Simulation summary

According to DFT-LDA, Bi1 S3 Sb3 Te3 (Cm) has a conduction-band effective mass of 0.21 m0.
According to DFT-LDA, a neutral Te vacancy in rock-salt SnTe (Fm-3m) (32-atom cell) has an average outward breathing displacement of the defect's nearest neighbours of -0.160 angstrom and a maximum atomic displacement in the host lattice of 0.554 angstrom.
At the DFT (PBEsol) level, the (010) Cs1 I3 surface (Pnma) (13.6 Å slab) shows an electron affinity of 3.8 eV.
At the PET-OMat-S (machine-learned potential) level, marcasite-type RuTe₂ (Pnnm) shows a volume of 23 Å³/atom. When it is measured, the volume is 22.66 Å³/atom (diffraction).
According to DFT (PBE), the (010) surface of HfTiN (Cmmm) (15.0 Å film) has a work function of 3.5 eV.
At the optB86b-vdW level, BiSbTe3 (R3m) (remark: doubtful: the gap is so narrow that the bands may be crossed or inverted) shows a computed band gap of 0.1 eV.
According to DFT (PBE), a neutral Te vacancy (site 1 of 2) in IrSeTe (R3) (24-atom cell) has an electronic DOS in a window of about ±0.4 eV centered on the Fermi energy of 0.570 states/eV per atom.
According to DFT-LDA, the (100) MnP-type NiGe surface (10.5 Å slab) has a ⟨dNN⟩ of 2.315 angstrom, a distance between the top and bottom atomic planes of the slab of 9.695 angstrom and a minimum distance between any two atoms of 2.279 angstrom.
At the PET-OMAD-S (machine-learned potential) level, the (010) Ba1 O3 Se1 surface (P2₁/m) (11.3 Å slab) shows a surface formation energy of 0.5 J/m2.
At the HSE06@PBE level, N2 Si1 Zn1 (P3m1) shows a computed lowest direct bandgap of 2.047 eV.
According to DFT (PBEsol), a Sb_Zn center (site 1 of 4) in Cd1 S1 Se4 Zn4 (Cm) (1 in every 12 substituted) has an energy of substitution of 2.4 eV.
At the r2SCAN+D3(BJ) level, a neutral V_O center in Ag1 N1 O2 (Imm2) (32-atom simulation cell, with respect to the elemental phases) shows a formation energy E_f of 2.3 eV.
According to DFT (PBE), the (110) zinc blende GaP surface (F-43m) (9.7 Å slab) has a ⟨dNN⟩ of 2.365 angstrom, a distance between the top and bottom atomic planes of the slab of 8.198 angstrom and a minimum distance between any two atoms of 2.345 angstrom.
At the SevenNet-0+D3(BJ) (machine-learned potential) level, a neutral V_Cr center in a sheet of Cr1 Si1 Te3 (30-atom simulation cell, with respect to the elemental phases) shows a formation energy E_f of 1.6 eV.
According to DFT-LDA, the (11-20) wurtzite AlP surface (15.5 Å slab) has an ionisation energy of 5.7 eV.
At the HSE06@PBE level, the (010) O4 Ta1 Y1 surface (P2₁/c) (9.9 Å slab) shows an ionisation energy of 8.6 eV.
At the DFT (PBEsol) level, CuAu-ordered In₀.₅Ga₀.₅Sb shows a length of lattice vector a of 4.458 angstrom and a unit cell dimension c of 6.347 angstrom.
According to DFT (PBEsol), a neutral Mn-on-Si antisite in Mn2FeSi (Fm-3m) (32-atom cell, from the pure elements) (remark: not the ground state; doubtful) has a formation energy E_f of 1.6 eV.
At the AM05 level, a C_N center in wurtzite InN (P6₃mc) (x_C = 25%) shows a computed energy of the lowest unoccupied state relative to the highest occupied state of 0.000 eV.
According to DFT (PBE), the (010) N2 O1 Ti2 surface (Cmc2₁) (9.1 Å slab) has an electron affinity of 2.8 eV.
According to DFT (PBE), the (100) surface of Na2PdAs2 (Cmcm) (12.0 Å film) has a surface formation energy of 0.3 J/m2.
According to MEAM (force field), the (001) surface of NiAl2 (Immm) (16.0 Å film) has a surface formation energy of 1.1 J/m2.
At the AM05 level, the (10-10) wurtzite AlSb surface (7.5 Å slab) (remark: doubtful: it includes the strain energy of another functional's geometry) shows a surface formation energy of 0.5 J/m2.
At the HSE06@PBE level, the (100) tetragonal GeO₂ surface (13.3 Å slab) shows a computed lowest direct bandgap of 3.730 eV. Measurements on bulk GeO2 (rutile, P42/mnm) find an optical gap of 5.35 eV (direct-allowed transition).
According to DFT-LDA, the (001) surface of Si (Ia-3) (10.0 Å film, hydrogen-capped) has a computed band gap of 0.4 eV. In the lab, bulk Si (BC8, Ia-3) shows a band gap of 0.03 eV (direct).
At the r2SCAN meta-GGA level, a neutral V_Cd center (site 1 of 2) in Cd2 Mg1 O6 Zn3 (Cm) (36-atom simulation cell, with respect to the elemental phases) shows a formation energy E_f of 5.3 eV.
According to HSE06@PBE, the (11-20) Al2 As2 Ga1 P1 surface (P3m1) (4.0 Å slab) has an electron affinity of 3.4 eV.
According to DFT (PBEsol), the (010) Ge2 Nb1 Si2 W1 surface (Cm) (6.6 Å slab) has an electronic DOS in a window of about ±0.2 eV centered on the Fermi energy of 0.546 states/eV per atom.
At the DFT (PBE) level, Pt2GeSi (Pmc21) shows a length of lattice vector a of 3.690 angstrom, a unit-cell parameter b of 6.102 angstrom, a unit cell dimension c of 5.741 angstrom, a mass density of 12.61 g/cm³, a ⟨dNN⟩ of 2.449 angstrom and a minimum distance between any two atoms of 2.404 angstrom.
At the HSE06 hybrid DFT level, a sheet of monoclinic InSe (C2/m) (1 layer) shows an electron affinity of 3.4 eV. In the lab, InSe (layered, R3m) shows an electron affinity of 4.45 eV (few layers).
According to r2SCAN meta-GGA, the (010) ordered TiSi₀.₅Ge₀.₅ surface (C2/m) (7.3 Å slab) has a work function of 4.1 eV.
At the DFT (PBEsol) level, the (10-10) wurtzite AlN surface (10.8 Å slab) shows an ionisation energy of 5.7 eV. Experiment gives AlN (P63mc) an ionisation energy of 9.5 eV (air-exposed epitaxial film, unchanged after sputter and anneal, synchrotron ARUPS).